Computed values

At the rVV10 level, Ti2WCu6 (P6/mmm, #191) (P = 4.5 GPa) shows a density of states within about 0.2 eV of the Fermi level of 0.361 states/eV per atom.
At the PBEsol level, MgBeZn2Te4 (P3m1, #156) shows a mean electron effective mass of 0.13 m_e.
According to OFR2, In3PtAu2 (P4/mmm, #123) (at the lattice parameters of Mg3PtAu2) has a density of states within about 0.2 eV of the Fermi level of 0.263 states/eV per atom.
At the HSE06 level, Sc4Ag4Te7Se (R3m, #160) shows a calculated smallest direct gap of 1.191 eV.
According to TASK, VSSe (P63mc, #186) (remark: not the ground state; doubtful) has a calculated band gap of 0.00 eV.
At the AM05 level, IrCo8 (I4/mmm, #139) (remark: doubtful: it includes the strain energy of another functional's geometry) shows a formation energy of 0.05 eV/atom.
At the r2SCAN+D3(BJ) level, CS2 (P42/mnm, #136) (P = 2 GPa) (remark: doubtful) shows a hole mass (harmonic mean over directions) of 0.778 m_e.
At the r2SCAN level, SnAsO4 (I-4m2, #119) shows a calculated band gap of 0.00 eV.
According to MACE-MPA-0 (machine-learned potential), Zr8CuNiGa2 (P422, #89) (remark: doubtful: the cell is unstable against strain in DFT) has a bulk modulus of 102 GPa.
At the PBEsol level, ZnHfO3 (R3c) shows a formation energy of -2.73 eV/atom.
According to SevenNet-0 (machine-learned potential), Mg2PdAl (P4/mmm, #123) has a formation energy of -0.42 eV/atom.
According to r2SCAN, Ba4SnGeBi4 (Cm, #8) (+2.4% biaxial strain parallel to (010), zero out-of-plane strain) has a mean distance to the nearest neighbour of 3.154 Å, a shortest distance from Bi to its first shell of neighbours of 2.840 Å and a longest distance from Bi to its first shell of neighbours of 3.009 Å.
At the HSE06+D3 level, Hf3Br2Cl4 (P3m1, #156) (-2.25% biaxial strain parallel to (0001), zero out-of-plane strain) shows a calculated band gap of 0.97 eV.
At the LDA level, wurtzite MgTe shows a hole mass (harmonic mean over directions) of 0.437 m_e.
At the SevenNet-l3i5 (machine-learned potential) level, NaIn3P2Te2 (P-4m2, #115) (at the lattice parameters of AgIn3P2Te2) shows an elastic constant C44 of 1.92 GPa and a Poisson's ratio (Hill average) of 0.424.
At the r2SCAN level, Co2MnAl4 (I4mm, #107) (remark: not the ground state; doubtful) shows a density of states within about 0.2 eV of the Fermi level of 0.611 states/eV per atom, a shear modulus (Hill average) of 76.60 GPa, a Young's modulus (Hill average) of 196.3 GPa, a Poisson's ratio (Hill average) of 0.281, a longitudinal speed of sound in a polycrystal of 6.904 km/s and a transverse speed of sound in a polycrystal of 3.808 km/s.
At the SevenNet-0 (machine-learned potential) level, Li4Sn2S5O (Cm, #8) shows a volume of 20.1 Å³/atom.
According to PET-OMat-S (machine-learned potential), anatase (TiO2) (-1% (001) biaxial strain) has a volume of 11.7 Å³/atom. As measured, unstrained TiO2 (I41/amd) has a volume of 11.35 Å³/atom (298 K, diffraction).
According to vdW-DF-C09, Li2MoSe4 (Fd-3m, #227) has a formation energy of -0.63 eV/atom.
According to HSE06, Sc3Hf2NbIr6 (Cmmm) has a calculated band gap of 0.00 eV.
According to r2SCAN+D3(BJ), C12H10Cl2ZnN2O4 (P-1, #2) (-1.5% strain applied along the [100] axis) (remark: doubtful) has a hole mass (harmonic mean over directions) of 1.393 m_e.
According to r2SCAN+rVV10, Y2Ag2Al3 (C2/m, #12) has a volume of 20.3 Å³/atom.
At the r2SCAN level, Au2ZnO4 (Fd-3m, #227) (remark: doubtful: a missing or small moment may come from starting with too little spin, or none) shows a density of states within about 0.4 eV of the Fermi level of 1.067 states/eV per atom.
At the SCAN level, PbSnSeTe (Amm2, #38) (remark: doubtful: it includes the strain energy of another functional's geometry) shows a formation energy of -0.37 eV/atom.
According to r2SCAN+rVV10, Ba2VInAl2S8 (P-42m, #111) (remark: doubtful) has a hole mass (harmonic mean over directions) of 1.423 m_e.
At the PBEsol+U level, a sheet of CrOCl (-1% uniaxial strain in its plane, at right angles to a shortest lattice vector) shows a largest spin moment on one atom of 3.055 μB, an energy relative to the unstrained cell of 1.322 meV/atom and a uniaxial stress, positive in tension of -1.900 N/m.
At the PET-OMat-S (machine-learned potential) level, Tl4SiGeS10 (P1) (remark: without LO-TO splitting) shows a highest zone-center phonon frequency of 526 cm-1.
According to r2SCAN, Zr4Pt4SnGeSi2 (Pm, #6) (-2.4% strain applied along the [001] axis) (remark: doubtful) has a mean electron effective mass of 1.16 m_e.
According to HSE06, YHfNO2 (I212121, #24) (P = 20 GPa) has a calculated smallest direct gap of 4.329 eV and a hole mass (harmonic mean over directions) of 0.980 m_e.
At the EAM (force field) level, Au5Al (P4/mmm) shows a volume of 17.3 Å³/atom.
At the BEEF-vdW level, Ba2OSe (P4/nmm, #129) shows a formation energy of -2.38 eV/atom.
At the WC level, InAl5As3P3 (P3m1, #156) (P = 1.5 GPa) shows a calculated band gap of 0.53 eV.